Simulation summary

Crystal	Symmetry	Case	Method	Result	experiment
SnSeO5	C2/c	-	PBEsol	strong-absorption edge at α = 10 × 10⁴ cm⁻¹ 3.323 eV; reflectance R at λ = 589 nm 13.62 %; n(589 nm) 2.170; 589 nm extinction coefficient 0.009; n(193 nm) 1.911; 193 nm extinction coefficient 0.603	-
Sc2Ti3N4	P-3m1	+2% biaxial strain in the (0001) plane	LDA (VWN)	electronic density of states near the Fermi level (within about 0.2 eV) 0.492 states/eV per atom	-
tetragonal Ta4AlW5	No. 123	(100)-plane biaxial strain: -2.4%	r²SCAN	electronic density of states near the Fermi level (within about 0.2 eV) 0.637 states/eV per atom; E_strain 23.88 meV atom⁻¹; average in-plane normal stress (+ tensile, − compressive) -10.21 GPa	-
hexagonal Zr3Rh2Ga4	No. 174	at a pressure of 16 GPa	r²SCAN	cell volume per atom 16 Å³ per atom	-
tetragonal ordered Ba0.5Sr0.5ZnCl4	No. 82	-	HSE06	strong-absorption edge at α = 10 × 10⁴ cm⁻¹ 6.553 eV; reflectance R at λ = 589 nm 7.519 %; n(589 nm) 1.756; 589 nm extinction coefficient 0.000; n(193 nm) 2.212; 193 nm extinction coefficient 0.077	-
tetragonal Co2Pb3	No. 116	-	SevenNet-0 (machine-learned potential)	cell volume per atom 20 Å³ per atom	-
orthorhombic SrYCuS2Se	No. 63	-	PET-OMat-S (machine-learned potential)	cell volume per atom 23 Å³ per atom	-
orthorhombic Ta4RhCu3Al4	No. 38	at a pressure of 10 GPa	PBEsol	cell volume per atom 14 Å³ per atom	-
Ca3ZnO	Pm-3m	-	MACE-MPA-0 (machine-learned potential)	cell volume per atom 23 Å³ per atom	-
monoclinic C6H6F8O6	No. 15	at a pressure of 2 GPa	rVV10	cell volume per atom 9 Å³ per atom	C6H6F8O6 (C2/c) at ambient pressure: volume = 11.06 Å³/atom (293 K, diffraction)
Lu2CoGa8	P4/mmm	-	r²SCAN	formation energy -0.5 eV/atom	-
monoclinic Ca2CrVO6	No. 12	-	HSE06	theoretical band gap Eg 1.9 eV	-